1. copper gold silicide Cu$_6$AuSi [P-6m2, no. 187]: r²SCAN stiffness coefficient c$_{11}$ 235 GPa, stiffness coefficient c$_{12}$ 135 GPa, stiffness coefficient c$_{13}$ 115 GPa, stiffness coefficient c$_{33}$ 259 GPa, stiffness coefficient c$_{44}$ 39.6 GPa
2. C5H9NO4 [Ibam]: r²SCAN+rVV10 H–N nearest-neighbor distance 1.03 Å, H–O nearest-neighbor distance 1.03 Å, C–H nearest-neighbor distance 1.09 Å, C–O nearest-neighbor distance 1.22 Å
3. RbNa$_2$SbS$_4$ [I-42m, no. 121]: r²SCAN+rVV10 occupied S 3p band center relative to the valence band maximum -1.19 eV
4. LiBaSbCl$_6$ [P312, no. 149]: HSE06 calculated band gap E$_g$ 4.13 eV
5. YbCd4O(BO3)3 [Cm]: r²SCAN cell volume per atom 11.8 Å^3/atom; vs experimental value: volume 11.80 Å³/atom (293 K, diffraction)
6. intermetallic Cu$_2$HfGa [P6$_3$/mmc, no. 194]: r²SCAN Cu 3d PDOS at E$_F$ (states/eV/Cu atom) 0.11, Hf 5d PDOS at E$_F$ (states/eV/Hf atom) 0.78, Ga 4s PDOS at E$_F$ (states/eV/Ga atom) 0.012, Ga 4p PDOS at E$_F$ (states/eV/Ga atom) 0.37
7. Co3Cu [R-3m]: r²SCAN modulus of rigidity 89.9 GPa, Young's modulus 235 GPa, negative ratio of transverse to axial strain 0.30, calculated density 9.11 g/cm3, bulk modulus under hydrostatic loading 200 GPa, universal anisotropy index (5G_V/G$_R$ + K$_V$/K$_R$ − 6) 1.6
8. intermetallic Sc$_6$NiBi$_2$ [P-62m, no. 189]: r²SCAN unscreened intraband plasma energy 2.12 eV, smallest principal Drude plasma energy ħω_p 1.45 eV, lowest plasmon energy 14.28 eV, total solar absorptance of an opaque surface 53 %, visible transmittance T$_{vis}$ at a film thickness of 10 nm 33 %, hyperbolic bandwidth 0.00 eV